Computed values

ZrTiPt2Si2 (P-4m2), -4.5% biaxial strain in the (001) plane, other dimensions held by LMBJ => calculated band gap 1.1 eV
Cs2Y2S3Te (P3m1), -1.5% biaxial strain in the (0001) plane by DFT (r2SCAN) => calculated band gap 1.1 eV
strontium nitride chloride (#166), lattice parameters set to Ba2NCl values by optB88-vdW => calculated band gap 1.4 eV
tetragonal silicon(IV) sulfide by DFT (LDA) => calculated band gap 3.0 eV
Cd1 Mg1 N2 Sr1 (#107), lattice parameters set to SrMgZnN2 values by hybrid DFT (HSE06) => calculated band gap 1.1 eV
Co1 Nb1 Si1 (#216), lattice parameters set to VCoSi values by EV93 => calculated band gap 0.8 eV
zinc-blende InSb (F-43m), -1.2% uniaxial strain along [001] by AM05 => calculated band gap 0.0 eV; vs experiment: unstrained InSb (F-43m): band gap = 0.17 eV (298 K)
Hg4 S1 Te4 Zn1 (#8) by DFT (LDA) => calculated band gap 0.0 eV
Pt1 S3 Te1 W1 (#156), lattice parameters set to VPtS3Te values by rVV10 => calculated band gap 0.0 eV
Ge1 Na2 Pb1 Se4 (#8) by TASK => calculated band gap 2.4 eV
Ge1 Na1 P1 (#160) by WC => calculated band gap 0.5 eV
Br4 Hg1 V1 (#12) by HSE06+D3(BJ) (remark: not the ground state) => calculated band gap 1.7 eV
Ca2 In1 O6 Sb1 (#12), (100) plane strained biaxially by +1.6%, remaining dimensions unchanged by hybrid DFT (HSE06) => calculated band gap 3.6 eV; vs experiment: unstrained Ca2 In1 O6 Sb1 (P21/c): band gap = 4.5 eV (powder, diffuse reflectance)
Zn2PBr (I-42d), -1.5% uniaxial strain along [001], other dimensions held by PBEsol+U => calculated band gap 1.9 eV
Mo1 N4 Ti3 (#187), lattice parameters set to W3MoN4 values by hybrid DFT (HSE06) => calculated band gap 0.0 eV
Ni2 Pd1 Sn1 (#123) by DFT-PBEsol => calculated band gap 0.0 eV
AgNb3O8 (C2/c) by r2SCAN+D3(BJ) => calculated band gap 1.9 eV
HgZn3Se4 (P-43m), on the lattice of HgZn3S4 by B3LYP+SOC => calculated band gap 2.0 eV
Sc2HfPt2 (P-3m1) by hybrid DFT (HSE06) => calculated band gap 0.0 eV
Ca2GeAl (Cmcm) by HSE12s => calculated band gap 0.0 eV
As2 Ba2 Ni1 Zn1 (#187) by hybrid DFT (HSE06) => calculated band gap 0.0 eV
Bi1 Cs1 N1 (#12) by hybrid DFT (HSE06) (remark: doubtful: it relaxed to a cell whose proportions differ from the given one's by over 8%) => calculated band gap 0.0 eV
Ir1 Si2 Ta1 Zr1 (#22) by MGGAC => calculated band gap 0.0 eV
strontium bromoiodide (#62) by r2SCANh => calculated band gap 4.7 eV; vs experiment: optical gap = 5.7 eV (78 K)